Computed values

## trigonal HgCdSe2 [P3m1]
PET-OMat-S (machine-learned potential) results
atomic volume: 30.4 Å³ per atom

## orthorhombic InTe [Pnnm]
HSE06@PBE results
remark: doubtful
theoretical Eg (direct): 1.384 eV
experiment: InTe (tetragonal TlSe-type, I4/mcm): band gap = 0.4 eV (77 K, scanning tunnelling spectroscopy)

## cubic Si7C [P-43m], -1.6% (111) biaxial strain
PBEsol results
atomic volume: 16.8 Å³ per atom

## tetragonal HgBi3 [I4/mmm]
r2SCAN results
lattice parameter a: 5.401 angstrom
length of lattice vector c: 8.206 angstrom
density ρ: 11.48 g/cm³
average nearest-neighbor distance: 3.391 angstrom

## cubic NdNiO3
PBEsol results
remark: not the ground state
density ρ: 8.008 g/cm³
average nearest-neighbor distance: 2.021 angstrom
lattice parameter a: 3.733 angstrom
mean bond length between the Ni site and its 6 nearest neighbours: 1.867 angstrom

## cubic SrSnO3 [Pm-3m], same cell size and shape as SrTiO3
r2SCAN results
average nearest-neighbor distance: 2.119 angstrom
mean bond length between the Sn site and its 6 nearest neighbours: 1.957 angstrom

## cubic Sr2HfGeO6 [Fm-3m]
r2SCAN results
remark: without LO-TO splitting
highest phonon wavenumber at q = 0 (without LO–TO splitting): 850 cm-1

## LiFeS2 [P-3m1], +5.4% shear strain between [0001] and [1-100]
MACE-MPA-0 (machine-learned potential) results
E_strain: 4.068 meV atom⁻¹
σ_shear: 1.610 GPa

## Cd3Se2Te [P3m1]
PBEsol+D3(BJ) results
remark: doubtful: the gap is so narrow that the bands may be crossed or inverted
theoretical Eg (direct): 0.128 eV

## trigonal MgGe2SnS5 [P3m1]
LDA results
atomic volume: 19.4 Å³ per atom

## monoclinic NbVO5 [Cm], -3.6% (001) biaxial strain
PBEsol results
atomic volume: 12.6 Å³ per atom

## tetragonal ZnIn2SiO6 [I4/m]
MACE-MPA-0 (machine-learned potential) results
formation energy from the elements: -1.79 eV per atom

## AgSbO2 [P4mm]
LDA results
remark: doubtful: it includes the strain energy of another functional's geometry
formation energy from the elements: -0.80 eV per atom

## nitratine (NaNO3) [R-3c], +0.75% shear strain between [0001] and [11-20]
HSE06@PBE results
theoretical E_gap: 5.22 eV

## monoclinic Ru2RhNi [P2/m], under 5 GPa pressure
LDA results
average DOS within approximately ±0.2 eV of the Fermi level: 1.258 states/eV per atom
mean Fermi speed: 3.730 10⁵ m/s

## triclinic Ag2Ga2SeS3 [P1]
SevenNet-l3i5 (machine-learned potential) results
remark: doubtful
atomic volume: 23.3 Å³ per atom

## monoclinic Ga7AlP6Sb2 [Pm]
PBE+D3(BJ) results
remark: doubtful: it includes the strain energy of another functional's geometry
formation energy from the elements: -0.27 eV per atom

## Cs3Rb [Fm-3m], +2% biaxial strain in the (111) plane
PW91 results
average DOS within approximately ±0.2 eV of the Fermi level: 0.732 states/eV per atom
mean Fermi speed: 5.955 10⁵ m/s

## hexagonal TiIn [P-6m2]
PBEsol results
net magnetization: 0.08 μB/atom

## trigonal Hf2S2SeTe [P3m1], +2.4% (0001) biaxial strain
rev-vdW-DF2 results
atomic volume: 25.5 Å³ per atom

## monoclinic Na4Eu2GeAs4 [Cc]
PBE+U results
formation energy from the elements: -0.66 eV per atom

## zinc-blende SiC, +1% (001) biaxial strain
GFN1-xTB (tight binding) results
theoretical Eg (direct): 3.809 eV
experiment: unstrained SiC (cubic, F-43m): smallest direct gap = 6.0 eV (300 K)

## trigonal Al4SbAs3 [P3m1]
GFN1-xTB (tight binding) results
atomic volume: 22.5 Å³ per atom

## tetragonal Mg2STe [P4/mmm], under 2 GPa pressure
r2SCAN results
atomic volume: 21.5 Å³ per atom